HSE06 predicts that double perovskite Pb2MgTeO6 in Fm-3m has a calculated energy gap of 4.14 eV. HSE06 predicts that ZrSn(BO3)2 in R-3 has a calculated energy gap of 4.60 eV. G0W0 with spin-orbit coupling gives ordered Mg0.5Cd0.5Se0.5S0.5 in Pca21 a calculated energy gap of 3.21 eV. HSE06 predicts that Ca2PF in Pnma has a calculated energy gap of 1.68 eV. r2SCAN predicts that La2PtZn intermetallic in Pmmn (no spin) has a calculated energy gap of 0.00 eV. r2SCANh predicts that BaZr2O5 in Pnma has a calculated energy gap of 5.31 eV. HSE06 predicts that NaGe3SbTe5 in Cm has a calculated energy gap of 0.86 eV. HSE06 predicts that Sr2GaGeN in P21/m has a calculated energy gap of 0.49 eV. In the lab, In0.5Ga0.5Sb (alloy, F-43m) shows a band gap of 0.43 eV. HSEsol gives CuAu-ordered In0.5Ga0.5Sb in P-4m2 a calculated energy gap of 0.43 eV. HSE06 gives Tl2SnO3 (thallium tin oxide) in Pnma a calculated energy gap of 1.76 eV. HSE06 predicts that Ag4CuBr5 in R3m has a calculated energy gap of 2.00 eV. Experimentally, GeTe (R3m) has an optical gap of 0.8 eV (crystalline, approximate absorption edge, probably Burstein-shifted above the true gap). HSE06 predicts that rhombohedral germanium telluride has a calculated energy gap of 0.80 eV. HSE06 predicts that GaSiTe in R-3m has a calculated energy gap of 1.17 eV. HSE06 gives Be4TeO7 in F-43m a calculated energy gap of 3.53 eV. DD-r2SCANH with spin-orbit coupling predicts that double perovskite Ba2CaTeO6 has a calculated energy gap of 6.78 eV. Measurements on Cu2MgSiS4 (Pmn21) find a band gap of 3.2 eV (powder, UV/Vis/NIR diffuse reflectance). r2SCAN+rVV10 predicts that Cu2MgSiS4 in I-42m has a calculated energy gap of 2.14 eV. HSE06 predicts that RbLiSe (rubidium lithium selenide) in P4/nmm has a calculated energy gap of 3.28 eV. HSE06 predicts that Rb2Pb4O7 (rubidium lead oxide) in P-1 has a calculated energy gap of 2.01 eV. B3LYP gives Ca(N3)2 (calcium azide) in Fddd a calculated energy gap of 5.07 eV. HSE06 predicts that Tb2Ge2O7 in Fd-3m (remark: 4f levels left out) has a calculated energy gap of 5.05 eV. DD-r2SCANH with spin-orbit coupling predicts that Ag2BeSiSe4 in I-4 has a calculated energy gap of 2.74 eV. Experiment gives Li2SnS3 (C2/c) a band gap of 2.38 eV. HSE06 predicts that Li2SnS3 (lithium tin sulfide) in Cc has a calculated energy gap of 2.91 eV. r2SCAN gives Ag4HgGe2S7 in Cc a calculated energy gap of 0.91 eV. r2SCAN gives CeMg4Rh2 in P42/mnm a calculated energy gap of 0.00 eV.